rock-salt MgO by GGA-PBEsol → volume 9 Å³/atom; vs experiment: volume = 9.34 Å³/atom (296 K, diffraction)
In2TeSe in P63mc, sheet, 3 layers by HSE → computed band gap 1.2 eV
AlOCl in Pmmn, sheet, 3 layers by optB86b-vdW → electron affinity 2.0 eV
NbTiSi2 in Immm, (010) surface, slab thickness = 6.8 Å by SevenNet-l3i5 (machine-learned potential) → surface energy 1.1 J/m2
Hf3SSe4Te in P3m1, Sb substituting for Te, 1 in 4 by LDA → density of states within about 0.4 eV of the Fermi level 0.217 states/eV per atom
GaB3As3Sb in Pmm2, neutral B_As center (site 2 of 3), 32-atom cell, chemical potentials of the pure elements by PET-OMAD-S+D3(BJ) (machine-learned potential) → defect formation energy 1.0 eV
W2SSeTe2 in P3m1, neutral V_W center (next to 3 S and 3 Te), simulation box of 24 atoms by r²SCAN → computed gap between filled and empty levels 0.000 eV
RhLaGe3 in I4mm by r²SCAN → density of states within about 0.2 eV of the Fermi level 0.297 states/eV per atom
YLuCl6, Te substituting for Cl in a sheet, 1 in 24 by RPBE → electron affinity 5.5 eV
B1 SrTe, (110) surface, slab thickness = 9.5 Å by GGA-PBE → ionization energy 4.3 eV
chalcopyrite InLiTe2 in I-42d, (110) surface, slab thickness = 9.2 Å by GGA-PBEsol (remark: doubtful: it includes the strain energy of another functional's geometry) → surface energy 0.3 J/m2
GeSiO4 in P-421m, (100) surface, slab thickness = 8.6 Å by SCAN (remark: doubtful: it includes the strain energy of another functional's geometry) → surface energy 1.3 J/m2
2H-WTe2 in P63/mmc, sheet, 2 layers by optB88-vdW → ionization energy 4.8 eV
AlGaSbP in Cm by PET-OMAD-S (machine-learned potential) → energy of formation -0.2 eV/atom
W2B in I4/mcm, neutral N_i center, simulation box of 24 atoms by GGA-PBEsol → largest shift of a host atom 0.298 Å
ilmenite-type MgGeO3 in R-3, (10-11) surface, slab thickness = 8.2 Å by MACE-MPA-0 (machine-learned potential) → surface energy 1.5 J/m2